First-principles data

When AgAl (R-3m) is measured, the volume is 17.18 Å³/atom (diffraction). AgAl [P4/nmm, #129] was studied in EAM (force field), where its cell volume per atom equals 17 Å^3/atom.
CoNi11Zn4C2 [Fmmm] was studied in SevenNet-0 (machine-learned potential), where its cell volume per atom equals 11 Å^3/atom.
Cu3Ge [P63/mmc] was studied in r²SCAN, where its cell volume per atom equals 12 Å^3/atom.
Within PBEsol, Mn6BSi2 [P-62m, #189] is found to have a cell volume per atom of 10 Å^3/atom.
Within PET-MAD-S 1.6 (machine-learned potential), SrYLuF8 [C2] is found to have a cell volume per atom of 13 Å^3/atom.
ordered Cd0.6Zn0.4S0.4Te0.6 [Imm2, #44] was studied in Stillinger-Weber (force field), where its cell volume per atom equals 28 Å^3/atom.
Ti2Al3 [I4/mmm, #139] was studied in r²SCAN, where its cell volume per atom equals 16 Å^3/atom.
Within PET-OMat-S (machine-learned potential), Ti3WNi2 [P4/mmm, #123] is found to have a cell volume per atom of 14 Å^3/atom.
BaMg6Ag4 [P-6m2] was studied in r²SCAN, where its cell volume per atom equals 23 Å^3/atom.
Within r²SCAN, Fr2Na3Br5 [C2/m] is found to have a cell volume per atom of 36 Å^3/atom.
ordered In0.5GaAl0.5O3 [C2/c, #15] was studied in r²SCAN, where its cell volume per atom equals 11 Å^3/atom.
As measured, Rb4GeO4 (P21/c) has a volume of 20.65 Å³/atom (diffraction). Rb4GeO4 [P-1, #2] was studied in MACE-MPA-0 (machine-learned potential), where its cell volume per atom equals 22 Å^3/atom.
Mg3ScAlSiO8 [Cm, #8] was studied in r²SCAN, where its cell volume per atom equals 10 Å^3/atom.
Measurements on MnSe (P63mc) find a volume of 24.70 Å³/atom (diffraction). Within PET-OMat-S+D3(BJ) (machine-learned potential), γ-manganese selenide (remark: not the ground state) is found to have a cell volume per atom of 25 Å^3/atom.
ordered ZnGeP1.5Sb0.5 [C2, #5] was studied in PBEsol, where its cell volume per atom equals 22 Å^3/atom.
La2Ir3Ni [R-3m] was studied in PBEsol, where its cell volume per atom equals 18 Å^3/atom.
Within r²SCAN, Fe5Ga [Cmmm, #65] is found to have a cell volume per atom of 12 Å^3/atom.
Within r²SCAN, Mg4CdBeS3Te3 [Cm] is found to have a cell volume per atom of 26 Å^3/atom.
Within r²SCAN, Ta5Re6Si [Cmmm, #65] is found to have a cell volume per atom of 16 Å^3/atom.
B4AlSb2PAs2 [Imm2, #44] was studied in PET-MAD-S 1.6 (machine-learned potential), where its cell volume per atom equals 17 Å^3/atom.
Within r²SCAN, LaAgGa2Al [I-4m2, #119] is found to have a cell volume per atom of 20 Å^3/atom.
Within HSEsol, La3Rh2Ga3 [P-62m, #189] is found to have a cell volume per atom of 22 Å^3/atom.
Ba2CdTeO6 [Fm-3m] was studied in r²SCAN, where its cell volume per atom equals 15 Å^3/atom.
Within r²SCAN, Hf4Zr8AgAu3 [I4/mmm, #139] is found to have a cell volume per atom of 21 Å^3/atom.